DFT-r2SCAN run on orthorhombic Li2Si2O5 (space group No. 37) finished: formation energy per atom = -2.83 eV per atom [experimental value: formation enthalpy -2560 kJ/mol (powder, 298.15 K, hydrofluoric acid solution calorimetry)]
DFT-r2SCAN run on Na2TiO3 (space group C2/c), (13-3) surface finished: E_vac − E_VBM = 5.32 eV
DFT-r2SCAN run on hexagonal CdTi2C (space group No. 194) finished: K0 = 124 GPa
DFT-r2SCAN run on orthorhombic IrTiZr (space group No. 74), (103) slab finished: work function φ = 3.80 eV
PBE0 run on cubic Sn7Ti8ZnF48 (space group No. 225) finished: formation energy per atom = -3.11 eV per atom
DFT-HSE06 run on rock-salt SrTe (space group No. 225) finished: calculated smallest direct gap = 3.27 eV, calculated Eg (with SOC) = 2.15 eV [experimental value: smallest direct gap 3.6 eV (optical spectroscopy)]
DFT-r2SCAN run on La6AlSi2 (space group Immm) finished: formation energy per atom = -0.49 eV per atom
the study of doping limits (r2SCAN, against HSE06's band edges) run on monoclinic ordered Mg0.125Zn0.875O (space group No. 8) finished: n-type doping limit below the conduction band minimum = -1.71 eV, p-type Fermi level limit above Ev = 0.13 eV
DFT-r2SCAN run on cubic InMo24Si7 (space group No. 204) finished: V/N = 14.8 A^3/atom
r2SCAN+U run on orthorhombic V3Mn2O8 (space group No. 29) finished: calculated VBM–CBM gap = 0.70 eV
DFT-r2SCAN run on orthorhombic Au4Pd3Y2 (space group No. 63), NSP calculation finished: D_calc = 12.73 g/cm³, cohesive energy Ec = 4.57 eV per atom, Fermi-level density of states = 0.399 per eV per atom
DFT-r2SCAN run on monoclinic Al3Pt9Sm2 (space group No. 15) finished: K0 = 179 GPa
GW (G₀W₀@r2SCAN) run on monoclinic P4S6 (space group No. 14) finished: calculated VBM–CBM gap = 3.61 eV
r2SCAN+rVV10 run on Rb2Ti2Se5 (space group C2/c) finished: K0 = 29 GPa
DFT-r2SCAN run on Mn5Ni8Sn3 (space group R-3m) finished: D_calc = 8.55 g/cm³, ΔE vs. competing phases = 22 meV atom⁻¹, cohesive energy Ec = 4.19 eV per atom, Fermi-level density of states = 0.56 per eV per atom
DFT-PBEsol run on La4Au (space group C2/m) finished: V/N = 31.0 A^3/atom
a fit to the RPA's screening (on r2SCAN's bands) run on tetragonal BeHgSe2 (space group No. 115) finished: inverse range of the dielectric screening = 1.23 Å⁻¹
r2SCAN, with faces that a learned potential relaxed and DFT didn't run on Pd5Se4 (space group P21/c) finished: energy of formation of a 5 nm nanocrystal based on surface slabs optimised with an ML potential instead of DFT = -0.174 eV per atom
DFT-r2SCAN run on Hf2TiC3 (space group P-3m1), dilute N solute finished: E_sol(N_C) = -3.33 eV, solution energy of N on the C site at saturation = -0.18 eV, change in supercell volume on replacing one carbon atom with nitrogen = -1.5 Å3
DFT-r2SCAN run on tetragonal Bi2NiLa (space group No. 129) finished: D_calc = 9.70 g/cm³, ΔE vs. competing phases = 33 meV atom⁻¹, cohesive energy Ec = 3.91 eV per atom, Fermi-level density of states = 0.73 per eV per atom
DFT-r2SCAN run on rhombohedral Mg2Sc2C (space group No. 166) finished: formation energy per atom = -0.36 eV per atom
r2SCAN0 run on Hf7TcO16 (space group Fm-3m) finished: V/N = 10.5 A^3/atom
DFT-r2SCAN run on Mg3Se2S (space group Cc), (010) surface finished: E_surf = 0.58 J m⁻²
DFT-r2SCAN run on Na2ZrO3 (space group C2/m) finished: V/N = 12.4 A^3/atom
DFT-HSE06 run on rhombohedral InSbTe3 (space group No. 160) finished: calculated smallest direct gap = 0.87 eV, calculated Eg (with SOC) = 0.15 eV
r2SCAN+rVV10 run on orthorhombic Pd3BaSb (space group No. 74) finished: total magnetic moment per atom = 0.00 μ_B/atom
DFT (LDA) run on rhombohedral Hf4N3 (space group No. 160) finished: D_calc = 14.14 g/cm³, ΔE vs. competing phases = 44 meV atom⁻¹, Fermi-level density of states = 0.65 per eV per atom
DFT-r2SCAN run on cubic GdNaCs2I6 (space group No. 225) finished: D_calc = 4.30 g/cm³, ΔE vs. competing phases = 2 meV atom⁻¹, cohesive energy Ec = 3.09 eV per atom
DFT-r2SCAN run on Mg2Cu (space group Fddd) finished: D_calc = 3.50 g/cm³, ΔE vs. competing phases = -32 meV atom⁻¹, cohesive energy Ec = 2.53 eV per atom, Fermi-level density of states = 0.28 per eV per atom
DFT-HSE06 run on wurtzite-stannite CdCu2GeS4 (space group No. 31) finished: calculated VBM–CBM gap = 1.68 eV [experimental value: band gap 2.04 eV (powder, external quantum efficiency edge)]
r2SCAN+rVV10 run on cubic Be3As2 (space group No. 206) finished: V/N = 14.8 A^3/atom
r2SCAN+rVV10 run on hexagonal CdK6O4 (space group No. 186), (10-10) slab finished: E_surf = 0.39 J m⁻²